First-principles data

With r2SCAN, we obtain for IrV2O6 (space group P42/mnm) a bulk modulus of 257 GPa.
Calculations on SrTcO3 (space group C2/m) with r2SCAN yield a bulk modulus of 96 GPa.
With r2SCAN+U, we obtain for BaFe4O7 (space group C2/c) a bulk modulus of 83 GPa.
Calculations on Hf2SeBr2 (space group P63/mmc) with r2SCAN+D4 yield a bulk modulus of 43 GPa.
Calculations on MnSiO4 (space group I41md) with r2SCAN yield a bulk modulus of 279 GPa.
Calculations on Ta24Os5Au3 (space group C222) with r2SCAN yield a bulk modulus of 242 GPa.
With r2SCAN, we obtain for MnAl8B18 (space group R-3m) a bulk modulus of 191 GPa.
With r2SCAN, we obtain for LiCaNdF6 (space group P3) a bulk modulus of 78 GPa.
Calculations on TiCrAs (space group P-62m) with r2SCAN yield a bulk modulus of 118 GPa.
Calculations on CaFeN2 (space group Fdd2) with r2SCAN yield a bulk modulus of 122 GPa.
With r2SCAN, we obtain for LiV2Cr2Co2B12 (space group Immm) a bulk modulus of 250 GPa.
With r2SCAN+rVV10, we obtain for LiBr (space group F-43m) a bulk modulus of 22 GPa. Experiment gives LiBr (rocksalt, Fm-3m) a bulk modulus of 23.8 GPa (293 K).
With r2SCAN, we obtain for FeRhIn6 (space group Pmn21) a bulk modulus of 74 GPa.
Calculations on Ti2Fe3Ga (space group P63/mmc) with r2SCAN yield a bulk modulus of 143 GPa.
With r2SCAN+U, we obtain for CsSrFe3O6 (space group P21) a bulk modulus of 46 GPa.
Calculations on Y4Co3RuO14 (space group R-3m) with r2SCAN+U yield a bulk modulus of 200 GPa.
Calculations on TiFe2 (space group P63/mmc) with r2SCAN yield a bulk modulus of 147 GPa.
With r2SCAN+D4, we obtain for Bi2As2Se3 (space group R-3m) a bulk modulus of 36 GPa.
With PBEsol, we obtain for Ti4Mo (space group I4/m) a bulk modulus of 128 GPa.
Calculations on gamma-LiV2O5 with r2SCAN+U yield a bulk modulus of 74 GPa.
Calculations on Li8Ti9C79 (space group Cmmm) with r2SCAN yield a bulk modulus of 135 GPa.
With r2SCAN+U, we obtain for LaRu3V2O14 (space group C2) a bulk modulus of 94 GPa.
With r2SCAN, we obtain for KMnTe2 (space group I-4m2) a bulk modulus of 24 GPa.
With r2SCAN, we obtain for V3Ni (space group Pm-3n) a bulk modulus of 202 GPa.
With r2SCAN+U, we obtain for La4Ni3O8 (space group I4/mmm) a bulk modulus of 142 GPa. When La4Ni3O8 (I4/mmm) is measured, the bulk modulus is 134 GPa (synchrotron powder XRD in a diamond anvil cell).
Calculations on ScTiOsO6 (space group P321) with r2SCAN+U yield a bulk modulus of 200 GPa.
Calculations on NbWFe4 (space group P63mc) with r2SCAN yield a bulk modulus of 198 GPa.
With r2SCAN+rVV10, we obtain for LaCCl (space group C2/m) a bulk modulus of 32 GPa.
With r2SCAN+rVV10, we obtain for InSb (space group C2/m) a bulk modulus of 40 GPa. In experiments on InSb (zincblende, F-43m), the bulk modulus is 47 GPa.
With r2SCAN+U, we obtain for Ni7Fe22O40 (space group P-1) a bulk modulus of 190 GPa.
Calculations on Rb4Ti2NH2OF15 (space group P1) with r2SCAN yield a bulk modulus of 19 GPa.
Calculations on VB2O4 (space group P21/c) with r2SCAN+U yield a bulk modulus of 190 GPa.